Computed values

InMn₂NaTe₄ [No. 121], +3% [110] uniaxial strain by DFT (PBE) => average volume per atom 35 Å^3/atom
SnZr₂Ba₃O₉ [No. 164] by DFT (PBE) => average volume per atom 15 Å^3/atom
GeSnSi₄N₈ [No. 1] by SevenNet-l3i5 (machine-learned potential) => average volume per atom 11 Å^3/atom
SnAg [No. 221] by vdW-DF-C09 => average volume per atom 22 Å^3/atom
TaC [P3m1] by PET-OMAD-S (machine-learned potential) => average volume per atom 14 Å^3/atom [expt.: TaC (Fm-3m): volume = 11.04 Å³/atom (diffraction)]
PtPd2Ni [Pmm2] by EAM (force field) => average volume per atom 14 Å^3/atom
FeP (iron(III) phosphide) [No. 194] by MACE-MPA-0 (machine-learned potential) (remark: doubtful: it relaxed to a cell whose proportions differ from the given one's by over 8%) => average volume per atom 11 Å^3/atom [expt.: FeP (Pna21): volume = 11.65 Å³/atom (diffraction)]
ZrSe₂ (zirconium(IV) selenide) [No. 194] by PBE+D3(BJ) => average volume per atom 24 Å^3/atom
Ni₂Pt₂Co₂RuMn [No. 123], (001) in-plane biaxial strain of -2.4% by DFT (PBE) => average volume per atom 13 Å^3/atom
CeGd₃O₄ [No. 38], under 15 GPa by DFT (PBE) => average volume per atom 18 Å^3/atom
rock-salt NaF [Fm-3m] by DFT (LDA) => average volume per atom 11 Å^3/atom [expt.: volume = 12.49 Å³/atom (341 K, diffraction)]
ZrTa₂HfSi₄ [No. 25], (001) in-plane biaxial strain of +3% by DFT (r2SCAN) => average volume per atom 17 Å^3/atom